First-principles data

[r²SCAN+U] AlV2O4 (space group P4122): formation energy = -2.68 eV per atom
[GGA-PBEsol] Pt2CuBe (space group Fm-3m): shear modulus = 66.4 GPa, Young's modulus = 182 GPa
[r²SCAN+rVV10] PbSn6GeS8 (space group Cm): volume = 24.3 Å³ per atom
[HSE] MgZn3O4 (space group Cm): calculated least direct gap = 3.08 eV; vs measured: Mg0.25Zn0.75O (alloy, wurtzite, P63mc): band gap 3.8 eV (film, 300 K, optical absorption)
[r²SCAN] Zn4MoN4 (space group I-4): density = 6.22 g/cm³, energy above competing phases = 85 meV/atom, cohesive energy = 3.64 eV/atom
[r²SCAN] Cu9Co8Se16 (space group I-42m), (101) slab: surface energy = 0.52 J/m²
[r²SCAN] Li2Mn2GaTe5 (space group C2): bulk modulus = 30 GPa
[r²SCAN] Hf3Nb2Fe5Sb5 (space group Imm2): volume = 18.4 Å³ per atom
[r²SCAN] Zr3TiN4 (space group R-3m): bulk modulus = 266 GPa
[r²SCAN] Ga2HfO5 (space group P21/c): density = 7.97 g/cm³, energy above competing phases = 39 meV/atom, cohesive energy = 5.97 eV/atom
[r²SCAN] W2Tc2H3 (space group Pbam), (110) slab: work function = 4.51 eV
[HSE] Cu3PSe2S2 (space group Pmn21): calculated band gap = 1.59 eV